Q: What does r²SCAN give for Au3GaSr2 [Pmm2, no. 25]?
A: The calculated Eg is 0.0 eV.

Q: What does revTPSS give for BaHfF6 [Cmme]?
A: The calculated Eg is 7.4 eV.

Task: estimate the HSE12s result for the (101) surface of ScHf4Rh5 [P4/mmm] (12.6 Å film).
Answer: calculated Eg 0.0 eV

Task: estimate the vdW-DF2 result for AgBaLaS3(010) surface [P2_1/m, no. 11] (6.4 Å thick film).
Answer: calculated Eg 1.3 eV

Q: What does HSE give for α-cristobalite germanium dioxide(100) surface (7.5 Å thick film)?
A: The calculated Eg is 5.0 eV.
Measurements on bulk GeO2 (rutile, P42/mnm) find a band gap of 4.68 eV (10 K, optical absorption).

Q: What does DD-RSH-CAM give for Ga2NbO10Sr2Ta [P-1, no. 2]?
A: The calculated Eg is 6.2 eV.

Task: estimate the r²SCAN result for La2Sr2Zn [Fmmm, no. 69].
Answer: calculated Eg 0.0 eV

Q: What does HSE give for Cd4HgS4Se(010) surface [Imm2, no. 44] (8.3 Å thick film)?
A: The calculated Eg is 2.0 eV.

Q: What does HSE12 give for AuCoCu4Sn6(100) surface [C2/m, no. 12] (18.7 Å thick film)?
A: The calculated Eg is 0.0 eV.

Q: What does HSE12 give for AgCu3 [P4/mmm, no. 123]?
A: The calculated Eg is 0.0 eV.

Q: What does optB86b-vdW give for hcp calcium(0001) surface [P6_3/mmc, no. 194] (19.2 Å thick film)?
A: The calculated Eg is 0.0 eV.
In experiments on bulk Ca (phase not stated), the band gap is 0 eV (metallic, no gap).

Q: What does HSE12s give for orthorhombic PdTi martensite?
A: The calculated Eg is 0.0 eV.

Q: What does HSE give for Mg3Zn2(100) surface [Immm, no. 71] (6.6 Å thick film)?
A: The calculated Eg is 0.0 eV.

Q: What does HSEsol give for AuCuSn2 [P-3m1, no. 164]?
A: The calculated Eg is 0.0 eV.

Q: What does HSE give for Au3V(100) surface [P4/nmm, no. 129] (7.8 Å thick film)?
A: The calculated Eg is 0.0 eV.

Task: estimate the HSE result for Rb2NaLiTe2 [P-4m2].
Answer: calculated Eg 2.9 eV

Q: What does r²SCAN give for a (110) film of Mg2YAg (about 7 Å thick)?
A: The calculated Eg is 0.0 eV.

Task: estimate the HISS result for the (010) surface of Rh6NiAl5 [Cmmm] (12.6 Å film).
Answer: calculated Eg 0.0 eV

Q: What does r2SCAN+SOC give for KRh2P2 [I4/mmm]?
A: The calculated Eg is 0.0 eV.

Q: What does GGA-PBEsol give for Ag2Li11MgNi4 [Cm, no. 8]?
A: The calculated Eg is 0.0 eV.

Q: What does HSE give for Au2CNV4(10-10) surface [P-3m1, no. 164] (10.1 Å thick film)?
A: The calculated Eg is 0.0 eV.

Task: estimate the GGA-PBEsol result for In2Pd(100) surface [I4/mcm, no. 140] (9.8 Å thick film).
Answer: calculated Eg 0.0 eV

Q: What does DD-RSH-CAM give for AlGaInO6Sc [R3, no. 146]?
A: The calculated Eg is 5.5 eV.

Task: estimate the HSE result for AuGaZr(110) surface [F-43m, no. 216] (13.2 Å thick film).
Answer: calculated Eg 0.0 eV